First-principles data

formula, space group, system, theory, remark, result, lab value
hexagonal Zr4GaGeC2, P-6m2, -, r²SCAN, -, formation energy per atom -0.90 eV/atom, -
AlPS3Se, P1, +1.6% biaxial strain in the (001) plane, GGA-PBEsol, -, mean atomic volume 23.2 Å³ per atom, -
monoclinic InCu3S2, C2/m, -, r²SCAN+rVV10, -, CBM effective mass 0.36 mₑ, -
Ta3W4Mo, Pmm2, -, WC, -, calculated electronic band gap 0.00 eV, -
orthorhombic MgHfGeO5, Cmc21, -, r²SCAN+D3(BJ)-ATM, -, CBM effective mass 0.51 mₑ, -
tetragonal TiCo2Al2, I4/mmm, pressurized to 2 GPa, r²SCAN, doubtful, lowest optical-branch frequency at the BZ center (negative for an imaginary mode) -181.7 1/cm, -
orthorhombic B3AlP3As, Amm2, pressurized to 1.5 GPa, SevenNet-l3i5 (machine-learned potential), -, mean atomic volume 13.6 Å³ per atom, -
triclinic Mg2Ag2Ga2Se3S3, P1, -, PET-OMat-S (machine-learned potential), -, compression modulus 51 GPa, -
Hg2SeTe, P3m1, -, rev-vdW-DF2, -, mean atomic volume 33.7 Å³ per atom, -
hexagonal Zr4C2SSe, P-6m2, -, MACE-MPA-0 (machine-learned potential), -, mean atomic volume 16.1 Å³ per atom, -
kotulskite (PdTe), P63/mmc, (10-10) in-plane biaxial strain of +2.4%, r²SCAN, -, lowest optical-branch frequency at the BZ center (negative for an imaginary mode) 67.91 1/cm; λ 0.754; electronic mean free path ℓ at 300 K 4.480 nm, "unstrained PdTe (P63/mmc): electron–phonon coupling constant = 0.7 (polycrystal, by McMillan's formula, McMillan formula from Tc and a Debye temperature of 200 K)"
rhombohedral Pb3Zn2S5, R-3m, -, rMS-RPBEl, -, harmonic mean of the directional hole effective masses 0.264 mₑ, -